TaGe2 [P6222] by DFT-r2SCAN -> volume per atom 16.0 A^3/atom [expt.: volume = 15.79 Å³/atom (diffraction)]
PdAuCu2 intermetallic [R3m] by BLYP -> volume per atom 15.4 A^3/atom
BaTl2As2 [R-3m] by PET-OMat-S (machine-learned potential) -> volume per atom 33.4 A^3/atom
LuHBr [R-3m] by BEEF-vdW -> volume per atom 20.1 A^3/atom
Rb2K2BeAsP [R3m], -2% axial strain in the [11-20] direction by DFT-PBEsol -> volume per atom 34.0 A^3/atom
MgGa2Te4 (magnesium gallium telluride) [P-42m] by DFT-r2SCAN -> volume per atom 32.5 A^3/atom
WVS3Te [P3m1] by SCAN+rVV10 -> volume per atom 19.5 A^3/atom
IrPt2Zn intermetallic [P4/mmm] by rMS-RPBEl -> volume per atom 14.3 A^3/atom
In2PbI5Cl [P1] by DFT-PBEsol -> volume per atom 38.7 A^3/atom
Nb8Ag intermetallic [I4/mmm] by DFT-HSE06 -> volume per atom 17.8 A^3/atom
layered antiperovskite Na4OI2 by DFT-r2SCAN -> volume per atom 24.5 A^3/atom [expt.: volume = 24.67 Å³/atom (diffraction)]
Mg6IrRh2Cu3 [C2/m] by BLYP -> volume per atom 15.8 A^3/atom
Ti6Si2C [P4/mmm] by DFT-r2SCAN -> volume per atom 14.6 A^3/atom
MgPt5As [P4/mmm] by MACE-MPA-0 (machine-learned potential) -> volume per atom 16.1 A^3/atom
K2InBiCl6 (potassium indium bismuth chloride) [R3] by DFT-r2SCAN -> volume per atom 34.0 A^3/atom
RbKCa2P2 (rubidium potassium calcium phosphide) [P4mm] by DFT-PBEsol -> volume per atom 31.3 A^3/atom
Sr2Sc intermetallic [R-3m] by DFT-PBEsol -> volume per atom 38.9 A^3/atom
FeIr7 [Fm-3m], at 15 GPa by HISS (remark: not the ground state) -> volume per atom 13.3 A^3/atom
ScTaAu8 intermetallic [P4/m] by DFT-PBEsol -> volume per atom 17.0 A^3/atom
BeCd3S2Se2 [R3m] by PET-MAD-S 1.6 (machine-learned potential) -> volume per atom 19.5 A^3/atom
HfZr2C2 (hafnium zirconium carbide) [C2/m] by optB88-vdW -> volume per atom 15.5 A^3/atom
Ta2TiC3 (tantalum titanium carbide) [P4/nmm] by DFT-HSE06 -> volume per atom 10.7 A^3/atom
RhPt2Sn intermetallic [P4/mmm] by PET-OMat-S (machine-learned potential) -> volume per atom 16.3 A^3/atom
In4PAsSb2 [Cm] by MACE-MPA-0 (machine-learned potential) -> volume per atom 32.0 A^3/atom